Task: estimate the PET-OMAD-S (machine-learned potential) result for tetragonal Ag1 Cu1 Zr1 [I4mm].
Answer: volume 16.6 Å³ per atom

Task: estimate the r²SCAN+rVV10 result for NiC2N2SeS [Cm] (+3% uniaxial strain along [010]).
Answer: lowest optical phonon at the zone centre (negative if imaginary) 111.7 cm⁻¹

Q: What does DFT (PBEsol) give for tetragonal Ge1 O4 Zr1 [I4_1/amd]?
A: The elastic constant C13 is 142.4 GPa, the elastic constant C33 is 436.3 GPa, the elastic constant C44 is 85.93 GPa, the Poisson's ratio (Hill average) is 0.319, the longitudinal speed of sound in a polycrystal is 7.690 km/s and the transverse speed of sound in a polycrystal is 3.964 km/s.

Q: What does r²SCAN+rVV10 give for trigonal Ge1 Hg1 Te1 [P3m1]?
A: The volume is 27.4 Å³ per atom.

Task: estimate the r²SCAN+SOC result for tetragonal C3 Hf2 Ti2 [I4/mmm].
Answer: volume 13.0 Å³ per atom

Q: What does DFT (r2SCAN) give for orthorhombic Al4 Cu2 Ni1 Pt1 [Pmmm]?
A: The formation energy is -0.55 eV per atom.

Task: estimate the vdW-DF3-opt1 result for hexagonal As1 C2 Ti3 [P6_3/mmc].
Answer: volume 12.0 Å³ per atom

Task: estimate the DFT (PBEsol) result for TaNbCrRu [P4mm].
Answer: lowest optical phonon at the zone centre (negative if imaginary) 112.4 cm⁻¹

Q: What does Stillinger-Weber (force field) give for rhombohedral Hg7 S2 Se3 Te2 [R3m]?
A: The bulk modulus is 51 GPa.

Q: What does DFT (PBEsol) give for hexagonal As1 Ba1 [P-6m2]?
A: The bulk modulus is 36 GPa.

Q: What does DFT (PBEsol) give for orthorhombic Ba2 Ge1 O4 [Ama2] (using the Sr2GeO4 cell parameters)?
A: The static dielectric constant is 11.4.

Q: What does SCAN+rVV10 give for tetragonal Fe1 N1 [I4/mmm]?
A: The volume is 8.8 Å³ per atom.
As measured, Fe1 N1 (F-43m) has a volume of 9.99 Å³/atom (diffraction).

Task: estimate the SevenNet-0 (machine-learned potential) result for tetragonal Ba1 F1 Ge1 Sc1 [P4/nmm] (using the BaAlGeF cell parameters).
Answer: lowest optical phonon at the zone centre (negative if imaginary) 73.39 cm⁻¹

Q: What does SevenNet-0 (machine-learned potential) give for tetragonal Ag1 I4 Li3 [I-42m]?
A: The bulk modulus is 14 GPa.

Q: What does AM05 give for hexagonal Al4 Ge2 La3 [P-62m]?
A: The formation energy is -0.60 eV per atom.

Q: What does DFT-LDA give for body-centered cubic V?
A: The density of states within about 0.4 eV of the Fermi level is 1.584 states/eV per atom.